{"formula": "Li2PtGa", "sg": "F-43m", "xc": "GGA-PBEsol", "density [g/cc]": 8.612, "mean nearest-neighbour distance [Å]": 2.594, "length of lattice vector a [Å]": 5.990, "⟨dNN⟩ (Pt site, 8-fold coordination) [Å]": 2.594, "experiment": "a = 6.069 Å (diffraction)"}
{"formula": "δ-titanium(II) hydride", "case": "at 6 GPa", "xc": "GGA-PBEsol", "length of lattice vector a [Å]": 4.323, "density [g/cc]": 4.102, "mean nearest-neighbour distance [Å]": 1.872, "shortest H nearest-neighbour distance [Å]": 1.872, "distance from H to its farthest first-shell neighbor [Å]": 1.872, "relative volume change [%]": -3.618, "experiment": "TiH2 (Fm-3m) at ambient pressure: a = 4.454 Å (high-temperature form, above 37 C); TiH2 (fcc, Fm-3m) at ambient pressure: density 3.752 g/cm³"}
{"formula": "AgAl intermetallic", "sg": "#141", "xc": "GGA-PBE", "DOS within ~0.2 eV of EF [states/eV per atom]": 0.352, "mean carrier speed at the Fermi energy [10⁵ m/s]": 10.07, "polarization-averaged intraband plasma energy [eV]": 8.215, "unscreened plasma energy in the basal plane [eV]": 8.455, "Drude ħω_p (c-axis component) [eV]": 7.713, "directionally averaged resistivity–mean free path product [10⁻¹⁶ Ω m²]": 8.343}
{"formula": "LaPb3 intermetallic", "sg": "#221", "xc": "r2SCAN+D3(BJ)", "DOS within ~0.2 eV of EF [states/eV per atom]": 0.630}
{"formula": "indium metal", "sg": "#166", "xc": "GGA-PBEsol", "remark": "doubtful", "DOS within ~0.4 eV of EF [states/eV per atom]": 0.429}
{"formula": "TiWN (titanium tungsten nitride)", "sg": "#129", "xc": "r2SCAN meta-GGA", "density [g/cc]": 11.34, "mean nearest-neighbour distance [Å]": 2.160, "length of lattice vector a [Å]": 3.036, "c-axis lattice parameter [Å]": 7.809, "mean first-shell distance at the Ti site [Å]": 2.151}
{"formula": "dolomite CaMgC2O6", "sg": "R-3", "case": "-3% biaxial strain in the (0001) plane", "xc": "r2SCAN meta-GGA", "remark": "doubtful", "effective mass of electrons [m_e]": 1.88}
{"formula": "B19 WIr", "case": "+1.5% biaxial strain in the (001) plane, other dimensions held", "xc": "PET-OMat-S (machine-learned potential)", "E_strain [meV atom⁻¹]": 15.75, "half-trace of the in-plane stress tensor (compression negative) [GPa]": 10.79}
{"formula": "copper silver sulfide", "sg": "#63", "xc": "GGA-PBEsol", "length of lattice vector a [Å]": 3.905, "unit cell dimension b [Å]": 6.726, "c-axis lattice parameter [Å]": 8.048, "density [g/cc]": 6.392, "mean nearest-neighbour distance [Å]": 2.297, "experiment": "a = 4.06, b = 6.66, c = 7.99 Å (diffraction, on the paper's own axes), density 6.26 g/cm³ (stromeyerite)"}
{"formula": "InAlPSb", "sg": "P3m1", "xc": "GGA-PBE", "heat of formation [eV per atom]": -0.2}
{"formula": "ordered AlAs0.5P0.5", "sg": "#166", "xc": "GGA-PBEsol", "directionally averaged resistivity–mean free path product [10⁻¹⁶ Ω m²]": 14.00, "ρλ perpendicular to the c-axis [10⁻¹⁶ Ω m²]": 13.12, "c-axis resistivity scaling figure of merit (ρ0λ) [10⁻¹⁶ Ω m²]": 16.14, "ν (Hill average)": 0.284, "longitudinal sound velocity vl (polycrystalline) [km s⁻¹]": 6.476, "shear sound speed (polycrystalline) [km s⁻¹]": 3.557}
{"formula": "2H-germanium carbide", "case": "at 3 GPa", "xc": "GGA-PBEsol", "remark": "without LO-TO splitting", "highest phonon wavenumber at q = 0 (without LO–TO splitting) [cm^-1]": 779}